GGA-PBEsol gives Rb3RhO4 (I4/mmm) (-3% uniaxial strain along [100]) a density of electronic states g(E) within roughly 0.2 eV on either side of the Fermi level of 0.538 states/eV per atom, a spin polarization around the Fermi energy of 98.89 %, a largest local magnetic moment (spin contribution) of 0.902 μ_B, a strain energy of 3.868 meV per atom and a longitudinal stress in uniaxial tension (+) or compression (−) of -2.075 GPa.
r2SCAN+rVV10 gives CoAl2Si2 (C2/m) a density of electronic states g(E) within roughly 0.2 eV on either side of the Fermi level of 0.270 states/eV per atom.
HSE predicts that Cs2NiRhS4 (P2/c) (-1% uniaxial strain along [010]) has a net magnetization of 0.12 Bohr magnetons per atom.
HSE predicts that MgRhSi2 (P2_1/m) has a density of electronic states g(E) within roughly 0.2 eV on either side of the Fermi level of 0.252 states/eV per atom.
rev-vdW-DF2 gives ZrV2Se4Te2 (P3m1) (no spin) a density of electronic states g(E) within roughly 0.4 eV on either side of the Fermi level of 0.760 states/eV per atom and an energy relative to the ferromagnetically initialized configuration of 69.99 meV per V atom.
GGA-PBEsol predicts that Mo4IrRhCo2 (P4/mmm) has a theoretical band gap Eg of 0.00 eV.
r2SCAN+D4 predicts that La2GaTe (Cmcm) has a density of electronic states g(E) within roughly 0.2 eV on either side of the Fermi level of 0.659 states/eV per atom.
r²SCAN predicts that Cr2ZrS4 (C2/m) (spins alternating (010) planes) has a volume of 18.4 Å³ per atom.
r²SCAN predicts that cubic GeTe (Fm-3m) has a volume of 26.7 Å³ per atom. As measured, it has a volume of 27.27 Å³/atom (diffraction).
rev-vdW-DF2 gives PuIn2 (P6/mmm) (remark: not the ground state; doubtful: it includes the strain energy of another functional's geometry) a formation energy of -0.28 eV per atom.
GGA-PBEsol gives CoPt (R-3m) (at 10 GPa) a volume of 12.6 Å³ per atom. Experiment gives CoPt (P4/mmm) at ambient pressure a volume of 13.34 Å³/atom (diffraction).
SCAN0 predicts that Cs4RbKP2 (P-6m2) has a theoretical band gap Eg of 1.27 eV.
HSE06+BSE gives GeHBr3 (P6_3) a binding energy E_bind of the lowest momentum-direct exciton of 1.730 eV, a lowest bright exciton energy of 3.256 eV and an index of refraction n at a wavelength of 589 nm accounting for electron-hole attraction of 1.940.
HSE gives In3Sc2P5 (R-3m) (remark: doubtful: it includes the strain energy of another functional's geometry) a formation energy of -0.59 eV per atom.
LDA predicts that ordered Mg0.5Cd0.5O (P4/nmm) has a volume of 11.1 Å³ per atom.
HSE predicts that MnGa2SbO8 (Cmmm) (at 20 GPa) (remark: doubtful) has a theoretical band gap Eg of 0.31 eV.
LDA gives HfMo3C2N2 (R-3m) a theoretical band gap Eg of 0.00 eV.
rVV10 gives oxammite (C2H10N2O5) (at 4 GPa) a volume of 7.2 Å³ per atom. In experiments on C2H10N2O5 (P21212) at ambient pressure, the volume is 8.26 Å³/atom (diffraction).
MACE-MPA-0 (machine-learned potential) predicts that In5N4Sb (R3m) has a formation energy of 0.11 eV per atom.
B1WC gives LiO2Cl (Cmcm) a theoretical band gap Eg of 4.20 eV.
GGA-PBEsol gives RbKMg2BiSb (Amm2) a me* of 0.10 m_0.
GGA-PBEsol gives Ni8Mg (I4/mmm) a wavenumber of the lowest-lying optical phonon at the Brillouin zone centre (negative if imaginary) of 155.8 cm⁻¹.
r²SCAN gives TiNbNi2Zn2 (P-3m1) a volume of 13.4 Å³ per atom.
LDA gives YNiCu (Pmma) a volume of 16.6 Å³ per atom.